DFT results

ordered Ga₀.₅Al₀.₅Sb (P4̄m2, tetragonal), at 6 GPa
functional: PET-OMAD-S+D3(BJ) (machine-learned potential)
V/N: 25 Å3/atom

HfZrB2 (P4/mmm)
functional: DFT (PBE)
V/N: 14 Å3/atom

half-Heusler titanium nickel tin, at 2.5 GPa
functional: MACE-MPA-0 (machine-learned potential)
V/N: 17 Å3/atom
expt.: TiNiSn (F-43m) at ambient pressure: volume 17.47 Å³/atom (diffraction)

TiW₂ (I4/mmm, tetragonal)
functional: PET-OMat-S (machine-learned potential)
V/N: 16 Å3/atom

SrCu₂Ge₂ (I4/mmm, tetragonal)
functional: DFT (PBEsol)
V/N: 18 Å3/atom

calcium carbide-I (I4/mmm, tetragonal), +0.5% uniaxial strain along [110]
functional: DFT (PBEsol)
V/N: 16 Å3/atom
expt.: unstrained CaC2 (P-1): volume 16.32 Å³/atom (diffraction)

rock-salt nickel hydride
functional: DFT (PBEsol)
V/N: 6 Å3/atom

RuW2MoC4 (Pmm2)
functional: DFT (PBE)
V/N: 10 Å3/atom

hexagonal rhenium diboride
functional: r2SCAN meta-GGA
V/N: 9 Å3/atom
expt.: volume 9.08 Å³/atom (diffraction)

LiLa (P4/mmm)
functional: PET-OMAD-S (machine-learned potential)
V/N: 28 Å3/atom

zinc-blende gallium arsenide (F4̄3m, cubic), +4.5% biaxial strain in the (001) plane
functional: GFN1-xTB (tight binding)
V/N: 25 Å3/atom
expt.: unstrained GaAs (F-43m): volume 22.59 Å³/atom (diffraction)

face-centered cubic silver, at 5 GPa
functional: r2SCAN meta-GGA
V/N: 17 Å3/atom
expt.: Ag (Fm-3m) at ambient pressure: volume 17.05 Å³/atom (293 K, diffraction)

TlLi2Sb (Fm-3m)
functional: DFT-LDA
V/N: 20 Å3/atom

CaAl2Si2-type BaMg₂As₂ (P3̄m1, trigonal)
functional: PW91
V/N: 27 Å3/atom

SbAl (Pmmn)
functional: DFT (PBE)
remark: doubtful: it relaxed to a cell whose proportions differ from the given one's by over 8%
V/N: 26 Å3/atom
expt.: SbAl (F-43m): volume 28.86 Å³/atom (diffraction)

In2PSb (R3m)
functional: DFT (PBE)
V/N: 31 Å3/atom

KAuTe (P63/mmc)
functional: DFT (PBEsol)
V/N: 31 Å3/atom
expt.: volume 30.36 Å³/atom (diffraction)

α-LiAlO2 (R-3m)
functional: MACE-MPA-0 (machine-learned potential)
V/N: 8 Å3/atom
expt.: LiAlO2 (P41212): volume 10.43 Å³/atom (345 K, diffraction)

sodium azide (NaN₃) (C2/m, monoclinic)
functional: r2SCAN meta-GGA
V/N: 14 Å3/atom

RbW₃ (Fm3̄m, cubic)
functional: PET-OMAD-S (machine-learned potential)
V/N: 18 Å3/atom

Cr3Si-type Mo₃Al, at 6 GPa
functional: MACE-MPA-0 (machine-learned potential)
V/N: 15 Å3/atom

hexagonal indium nitride, -1% uniaxial strain along [0001]
functional: PBE+D4
V/N: 16 Å3/atom
expt.: unstrained InN (P63mc): volume 15.39 Å³/atom (diffraction)

NbVIr₆ (Fm3̄m, cubic)
functional: DFT (PBEsol)
V/N: 14 Å3/atom

AlBN2 (P-4m2)
functional: PET-OMAD-S (machine-learned potential)
V/N: 8 Å3/atom

Ti₂CuAg (P4/mmm, tetragonal)
functional: PET-OMAD-S (machine-learned potential)
V/N: 15 Å3/atom

tetragonal platinum(II) sulfide
functional: DFT (PBEsol)
V/N: 18 Å3/atom
expt.: volume 18.36 Å³/atom (diffraction)

rock-salt CdS (Fm-3m)
functional: DFT (PBEsol)
V/N: 20 Å3/atom
expt.: CdS (F-43m): volume 24.81 Å³/atom (diffraction)

rock-salt scandium nitride, at 6 GPa
functional: DFT-LDA
V/N: 11 Å3/atom
expt.: ScN (Fm-3m) at ambient pressure: volume 10.94 Å³/atom (diffraction)

ordered Ta₀.₅Nb₀.₅C (P6̄m2, hexagonal)
functional: DFT (PBEsol)
V/N: 11 Å3/atom

TiMoC (I4̄m2, tetragonal)
functional: DFT (PBEsol)
V/N: 13 Å3/atom

WC-type tantalum nitride, +1.5% uniaxial strain along [0001]
functional: DFT-LDA
V/N: 11 Å3/atom
expt.: unstrained TaN (P-6m2): volume 10.78 Å³/atom (diffraction)

Sc₂GaN₃ (I4/mmm, tetragonal)
functional: DFT (PBEsol)
V/N: 11 Å3/atom